Simulation summary

1. InScPt2Ga2 [P-3m1, No. 164]: WC calculated band-gap energy 0.00 eV
2. In5N2As2Sb [R3m]: PET-MAD-S 1.6 (machine-learned potential) atomic volume 23.8 A^3/atom
3. Ge6SnSi3C6 [Pm, No. 6], +2% isotropic strain within the (001) plane: GGA-PBEsol average in-plane stress (tensile positive) 6.536 GPa
4. La5SbBi4 [I4/m], -2% uniaxial strain along [001]: r²SCAN strain averaged over the two transverse directions 0.311 %
5. CS2 [P4_2/mnm, No. 136]: RPA@r²SCAN heat of formation 0.20 eV atom⁻¹
6. Ge6SnSSe6 [R3m]: HSE06 calculated band-gap energy 0.40 eV
7. BaAuSn [Pmmm, No. 47]: r²SCAN electronic density of states near the Fermi level (within about 0.2 eV) 0.604 states/eV per atom
8. WMnFeZn [F-43m, No. 216], with the lattice vectors of WMnFeAl: MACE-MPA-0 (machine-learned potential) modulus of rigidity (Hill average) 69.14 GPa, modulus of elasticity (Hill average) 188.0 GPa, second-order elastic constant C11 266.4 GPa, second-order elastic constant C12 202.4 GPa, second-order elastic constant C44 115.1 GPa, Poisson's ratio (Voigt–Reuss–Hill average) 0.360
9. Mg6TiO8 [Fm-3m, No. 225], ε_[001] = +2%, uniaxial: LDA hole effective mass (harmonic mean over directions) 1.800 m₀, E_strained − E_unstrained 2.459 meV atom⁻¹, longitudinal stress in uniaxial tension (+) or compression (−) 4.207 GPa
10. MnFe2Pt2Ni [P4/mmm]: r²SCAN (remark: not the ground state) atomic volume 13.4 A^3/atom
11. Y3PdIn5 [P-62m, No. 189]: PBEsol+DMFT calculated band-gap energy 0.00 eV
12. Y2Cr2C3 [C2/m, No. 12], +1% isotropic strain within the (001) plane: PET-OMat-S (machine-learned potential) atomic volume 13.6 A^3/atom
13. C5BCl2MnO5 [Fdd2, No. 43], at 3 GPa: r²SCAN+rVV10 atomic volume 14.0 A^3/atom [lab value: C5BCl2MnO5 (Fdd2) at ambient pressure: volume 17.30 Å³/atom (173 K, diffraction)]
14. PdSn3 [Cmce, No. 64], +2% isotropic strain within the (100) plane: PET-OMat-S (machine-learned potential) E_strained − E_unstrained 6.591 meV atom⁻¹, average in-plane stress (tensile positive) 2.084 GPa
15. NaAgCo2O3 [C2/c, No. 15]: PBE+U heat of formation -1.10 eV atom⁻¹
16. CO [Pnma], at 1 GPa: HSE06+D3 longest O–neighbour distance in the first coordination sphere 1.131 Å, ΔV/V_0 -16.30 %
17. BaSr3O4 [Cmmm]: HSE06 (remark: doubtful: it includes the strain energy of another functional's geometry) heat of formation -2.73 eV atom⁻¹
18. CoNiAl3 [Imm2, No. 44], -1% isotropic strain within the (100) plane: PET-OMat-S (machine-learned potential) E_strained − E_unstrained 1.921 meV atom⁻¹, average in-plane stress (tensile positive) -2.354 GPa
19. Hf2CN [Pmm2]: HSE06 calculated band-gap energy 0.00 eV
20. Mn2FePt2CoAl2 [P-4m2, No. 115]: PET-OMat-S (machine-learned potential) heat of formation -0.51 eV atom⁻¹
21. W2Ru [Cmcm, No. 63]: r²SCAN+SOC electronic density of states near the Fermi level (within about 0.2 eV) 0.790 states/eV per atom
22. CaAuIn [Pnma, No. 62]: GGA-PBEsol calculated band-gap energy 0.00 eV
23. TiVN2 [R-3m, No. 166], ε_[11-20] = +1.2%, uniaxial: MS-PBEl calculated band-gap energy 0.00 eV
24. Ba2SrGaO [P4/mmm]: GGA-PBEsol second-order elastic constant C33 71.11 GPa, second-order elastic constant C44 23.96 GPa, Poisson's ratio (Voigt–Reuss–Hill average) 0.257, polycrystalline longitudinal sound velocity 3.653 km s⁻¹, transverse wave speed c_T in a polycrystalline solid 2.089 km s⁻¹, Debye temperature (elastic) 224.6 K